Calculated properties

orthorhombic Ba4Mn6BiSbAs6 (space group Immm, #71) | r2SCAN meta-GGA | bulk modulus B 47 GPa
cubic Mn3Si (space group Pm-3m, #221) | r2SCAN meta-GGA | bulk modulus B 140 GPa
Cu3WO6 (space group Pa-3) | r²SCAN+U | bulk modulus B 131 GPa
rhombohedral TeSeO6 (space group R-3, #148) | r²SCAN+rVV10 | bulk modulus B 137 GPa
VCr3Ru4Pt3Be3 (space group Pmm2) | r2SCAN meta-GGA | bulk modulus B 213 GPa
hexagonal TaNb3N4 (space group P63/mmc, #194) | r2SCAN meta-GGA | bulk modulus B 341 GPa
tetragonal Mn2ZnAl (space group P4/mmm, #123) | r2SCAN meta-GGA | bulk modulus B 95 GPa
Pb6S5 (space group C2/m) | r²SCAN+rVV10 | bulk modulus B 48 GPa
hexagonal MnNiGa (space group P63/mmc) | r2SCAN meta-GGA | bulk modulus B 139 GPa; vs measured: bulk modulus = 93.7 GPa (hexagonal, low-pressure, 300 K, synchrotron powder XRD in diamond anvil cell)
hexagonal Co6PdPt (space group P-6m2, #187) | r2SCAN meta-GGA | bulk modulus B 218 GPa
Hf2Mn3Si (space group P63/mmc) | r2SCAN meta-GGA | bulk modulus B 112 GPa
hexagonal Pd5Te (space group P6322, #182) | GGA-PBEsol | bulk modulus B 179 GPa
cubic YPtAuCd (space group F-43m, #216) | r²SCAN+rVV10 | bulk modulus B 118 GPa
bcc Nb | r2SCAN meta-GGA | bulk modulus B 176 GPa; vs measured: bulk modulus = 171.8 GPa (bcc, single crystal)
tetragonal RuVO4 (space group I41md, #109) | r²SCAN+U | bulk modulus B 264 GPa
triclinic Li5Nb6O18 (space group P1, #1) | r2SCAN meta-GGA | bulk modulus B 106 GPa
orthorhombic PbScO(BO3) (space group Pnma, #62) | r²SCAN+U+rVV10 | bulk modulus B 79 GPa
triclinic Na4WO5 (space group P-1, #2) | r2SCAN meta-GGA | bulk modulus B 70 GPa
V9Os3Ir2B22 (space group P-6m2) | r2SCAN meta-GGA | bulk modulus B 305 GPa
monoclinic Mo8O21 (space group Pc, #7) | r²SCAN+U | bulk modulus B 40 GPa
rhombohedral Sc5Nb3Fe6Be9Al (space group R3m, #160) | GGA-PBEsol | bulk modulus B 139 GPa
monoclinic PdAs4 (space group P21/c, #14) | r2SCAN meta-GGA | bulk modulus B 80 GPa
rhombohedral Cu2FeGaRh2O7 (space group R3m, #160) | r²SCAN+U+rVV10 | bulk modulus B 195 GPa
rhombohedral CaVO2 (space group R-3m, #166) | r²SCAN+U | bulk modulus B 148 GPa
hexagonal BiZn2FeO5 (space group P63/mmc, #194) | r²SCAN+U | bulk modulus B 148 GPa
tetragonal FeSn4 (space group P4/mmm, #123) | r2SCAN meta-GGA | bulk modulus B 60 GPa
orthorhombic Hf2Nb2Fe4Ge3Si4 (space group Cmm2, #35) | r2SCAN meta-GGA | bulk modulus B 136 GPa
tetragonal Nb5Ge3 | r2SCAN meta-GGA | bulk modulus B 190 GPa
tetragonal K2Nd2Sb2O (space group I4/mmm, #139) | GGA-PBEsol | bulk modulus B 35 GPa
monoclinic ScGaAl2O6 (space group Cm, #8) | r2SCAN meta-GGA | bulk modulus B 178 GPa
MgAuSb (space group F-43m) | r²SCAN+rVV10 | bulk modulus B 83 GPa
tetragonal NaLaCr2O4 (space group P4/mmm, #123) | r²SCAN+U | bulk modulus B 100 GPa